{"compound": "BiCuOSe", "space_group": "P4/nmm", "method": "PBEsol", "G (polycrystalline average) [GPa]": 36.1, "Young's modulus (isotropic average) [GPa]": 95.2, "effective isotropic Poisson ratio": 0.320, "second-order elastic constant C11 [GPa]": 156, "second-order elastic constant C12 [GPa]": 69.4, "second-order elastic constant C13 [GPa]": 65.3, "experiment": "Young's modulus 78.8 GPa (powder, 300 K), Poisson's ratio 0.25 (298 K)"}